{"formula": "CdMnTe2", "sg": "P3m1, no. 156", "case": "(11-20) face, 6.8 Å film", "xc": "HSE06", "remark": "not the ground state", "max. atomic spin moment ms [μ_B]": 4.498}
{"formula": "KEuAu2Al2", "sg": "Cm", "xc": "r2SCAN+D3(BJ)", "max. atomic spin moment ms [μ_B]": 6.843}
{"formula": "AlCoMn2", "sg": "F-43m, no. 216", "xc": "r2SCAN", "max. atomic spin moment ms [μ_B]": 3.620}
{"formula": "CrBr3", "case": "sheet", "xc": "HSE06", "max. atomic spin moment ms [μ_B]": 2.915}
{"formula": "KLaMoO4", "sg": "P4/nmm, no. 129", "xc": "HSE06", "max. atomic spin moment ms [μ_B]": 0.600}
{"formula": "Sc12Ga4CN15", "sg": "R3m", "xc": "r2SCAN", "max. atomic spin moment ms [μ_B]": 0.393}
{"formula": "magnesium indium selenide (MgIn2Se4)", "sg": "R-3m, no. 166", "case": "substitutional iron impurity at the magnesium site, 1 in 4", "xc": "rev-vdW-DF2", "max. atomic spin moment ms [μ_B]": 3.323}
{"formula": "HfVO4", "sg": "P21/m", "xc": "PBE", "max. atomic spin moment ms [μ_B]": 0.722}
{"formula": "Zn17GaSe3S6Te9", "sg": "Cm", "xc": "PBEsol", "remark": "doubtful", "max. atomic spin moment ms [μ_B]": 0.048}
{"formula": "lithium chromium titanate (LiCrTiO4)", "sg": "Imma, no. 74", "xc": "PBEsol", "max. atomic spin moment ms [μ_B]": 2.195}
{"formula": "β-Mn2V2O7", "sg": "C2/m", "measured": "Mn2V2O7 (alpha, triclinic, P-1): ordered moment 5.19 μB (single crystal, for Mn, 4 K, single-crystal neutron diffraction refinement)", "xc": "PBE+U", "max. atomic spin moment ms [μ_B]": 4.633}
{"formula": "C2CuN2S2", "sg": "P-1, no. 2", "measured": "ordered moment 0.3 μB (for Cu, at 1.4 K, by neutron diffraction, on a powder)", "xc": "HSE06", "remark": "not the ground state", "max. atomic spin moment ms [μ_B]": 0.627}